Computed values

Compound & Symmetry & System & Method & Remark & Result & experiment \\
\hline
PtRh2 & P-3m1 & point defect Al_Pt, 1-in-9 replacement & r2SCAN+SOC & - & density of states within about 0.4 eV of the Fermi energy 1.298 states/eV per atom & - \\
In2CaBa2Sb4 & C2/m & point defect Ba_Ca×, cell size N_atoms = 36 & DFT (PBEsol) & - & density of states within about 0.4 eV of the Fermi energy 0.306 states/eV per atom & - \\
Ir & - & - & DFT (LDA) & - & density of states within about 0.4 eV of the Fermi energy 0.901 states/eV per atom & - \\
ZrNbSb & I4/mmm & neutral Sb vacancy, 30-atom cell & hybrid DFT (HSE06) & - & density of states within about 0.4 eV of the Fermi energy 0.473 states/eV per atom & - \\
ZnCuBa2O4 & P4/mmm & point defect H_i×, cell size N_atoms = 32 & DFT (r2SCAN) & - & density of states within about 0.4 eV of the Fermi energy 0.133 states/eV per atom & - \\
Rh5Y2P2 & P4/mmm & point defect Te_P, 1-in-8 replacement & mBEEF & - & density of states within about 0.4 eV of the Fermi energy 0.430 states/eV per atom & - \\
MoW2O8 & Amm2 & Nb substituting for W (7-fold site), 1 in 6 & DFT (r2SCAN) & - & density of states within about 0.4 eV of the Fermi energy 0.217 states/eV per atom & - \\
AgAu2 & Pnma & point defect Va_Au× (site 2 of 2), cell size N_atoms = 24 & r2SCAN+SOC & - & density of states within about 0.4 eV of the Fermi energy 0.263 states/eV per atom & - \\
Pd3Ir & I4/mmm & point defect Pd_Ir×, cell size N_atoms = 32 & DFT (LDA) & - & density of states within about 0.4 eV of the Fermi energy 1.417 states/eV per atom & - \\
hcp Co & - & - & DFT (PBEsol) & - & density of states within about 0.4 eV of the Fermi energy 0.989 states/eV per atom; spin polarisation in the vicinity of the Fermi level -45.51 %; max. atomic spin moment ms 1.639 μB & ordered moment 1.72 μB (for Co, 0 K, neutron diffraction) \\
RhCoNi4Al6 & Pmm2 & Zn substituting for Ni (site 4 of 4), 1 in 8 & hybrid DFT (HSE06) & - & density of states within about 0.4 eV of the Fermi energy 0.247 states/eV per atom; spin polarisation in the vicinity of the Fermi level -6.17 %; total magnetization of the cell 4.019 μB; max. atomic spin moment ms 1.473 μB & - \\
full-Heusler AlFeCo2 & - & - & LAK & - & density of states within about 0.4 eV of the Fermi energy 0.609 states/eV per atom; spin polarisation in the vicinity of the Fermi level -43.47 %; max. atomic spin moment ms 3.012 μB & CoFe0.5Al0.5 (Pm-3m): ordered moment 2.68 μB (film, 10 nm, for Fe, 300 K, XMCD sum rules) \\
AmCl3 & P63/m & point defect Va_Am×, cell size N_atoms = 24 & DFT (LDA) & doubtful & density of states within about 0.4 eV of the Fermi energy 1.432 states/eV per atom; spin polarisation in the vicinity of the Fermi level 97.62 % & - \\
Sc3AsTe & P21/m & point defect Bi_Sc (12-fold site), 1-in-18 replacement & optB88-vdW & - & density of states within about 0.4 eV of the Fermi energy 0.789 states/eV per atom & - \\
Bi2In8Au & C2/m & - & DFT (PBEsol) & - & density of states within about 0.4 eV of the Fermi energy 0.406 states/eV per atom & - \\
Ag2CuSn2 & Fmmm & - & N12 & - & density of states within about 0.4 eV of the Fermi energy 0.380 states/eV per atom & - \\
Nb4AsP3 & Cm & neutral Nb vacancy (site 1 of 8), 32-atom cell & DFT (r2SCAN) & - & density of states within about 0.4 eV of the Fermi energy 0.435 states/eV per atom & - \\
Sn2Sc2Mg & P4/mbm & - & DFT (PBEsol) & - & density of states within about 0.4 eV of the Fermi energy 0.526 states/eV per atom & - \\
Ag5Se & P-62m & - & MS-PBEl & - & density of states within about 0.4 eV of the Fermi energy 0.199 states/eV per atom & - \\
Al8Mn4Ca & I4/mmm & point defect Al_Mn×, cell size N_atoms = 26 & DFT (r2SCAN) & not the ground state; doubtful & density of states within about 0.4 eV of the Fermi energy 0.573 states/eV per atom & - \\
Bi3Zr4 & I-43d & point defect Zr_i×, cell size N_atoms = 28 & DFT (PBEsol) & - & density of states within about 0.4 eV of the Fermi energy 0.715 states/eV per atom & - \\
PtNiTi4 & P4/mmm & - & DFT (r2SCAN) & - & density of states within about 0.4 eV of the Fermi energy 0.740 states/eV per atom; G_Hill 67.47 GPa; Hill-averaged Young's modulus 177.6 GPa; elastic stiffness constant C11 251.7 GPa; elastic stiffness constant C12 113.4 GPa; elastic stiffness constant C13 130.0 GPa & - \\
Sn3Si4 & C2/m & neutral Si vacancy (site 2 of 4), 42-atom cell & MS-PBEl & - & density of states within about 0.4 eV of the Fermi energy 0.128 states/eV per atom & - \\
Al3Cu & R-3m & point defect Sn_Al (site 1 of 4), 1-in-24 replacement & DFT (r2SCAN) & - & density of states within about 0.4 eV of the Fermi energy 0.364 states/eV per atom & - \\